Simulation summary

| Crystal | Space group | System | Theory | Remark | Result | observed |
|---|---|---|---|---|---|---|
| rhombohedral BaTiO3 | - | -2% [0001] uniaxial strain | HSE06 | - | calculated minimum direct band gap 4.254 eV | unstrained BaTiO3 (P4mm): smallest direct gap 3.05 eV (298 K, optical absorption) |
| TaNb2Co8Ni | Pmm2 | - | MACE-MPA-0 (machine-learned potential) | - | E_f -0.20 eV per atom | - |
| MgGeN2 | R3m | - | PET-MAD-S 1.6 (machine-learned potential) | - | E_f -0.54 eV per atom | - |
| wurtzite InAs | P6_3mc | - | HSE06 | doubtful: the result may have an error that comes from the set-up or the analysis | calculated minimum direct band gap 0.509 eV | InAs (wurtzite, P63mc): band gap 0.48 eV (nanostructure, 10 K, polarized photocurrent spectroscopy) |
| Co4GeSi | Pmn21 | - | LAK | - | net spin moment 0.57 Bohr magnetons per atom | - |
| VAg3 | Pm-3m | -0.5% [111] uniaxial strain | PBEsol | - | net spin moment 0.88 Bohr magnetons per atom | - |
| WMo2 | P-3m1 | - | LDA | - | lowest zone-centre optic mode frequency (negative when imaginary) 178.4 cm⁻¹ | - |
| Ni4SiGe3 | Pm | under +3.6% shear between [001] and [100] | LDA | - | average nearest-neighbor distance ⟨dNN⟩ 2.289 Å; shortest bond length from Ge to its first coordination sphere 2.269 Å; longest Ge–neighbour distance in the first coordination sphere 2.807 Å | - |
| MoSeTe | - | sheet | HSE06 | doubtful: the step to a band edge, which was taken from another method's bands, may not hold here | conduction band minimum below the vacuum level 4.60 eV | - |
| ZnGeN2 | R3m | under +2.25% shear between [11-20] and [1-100] | revPBE+D3(BJ) | without LO-TO splitting | highest optical phonon frequency at Γ 753 cm⁻¹ | unstrained ZnGeN2 (Pna21): highest zone-centre phonon 785.9 cm⁻¹ (single crystal, polarized micro-Raman) |
| BiIn3O6 | R3 | - | PBE | - | lowest zone-centre optic mode frequency (negative when imaginary) 101.5 cm⁻¹ | - |
| GeSi5 | C2/m | +2% [010] uniaxial strain | GFN1-xTB (tight binding) | - | energy relative to the unstrained structure 3.216 meV atom⁻¹; σ (uniaxial, tension positive) 2.264 GPa | - |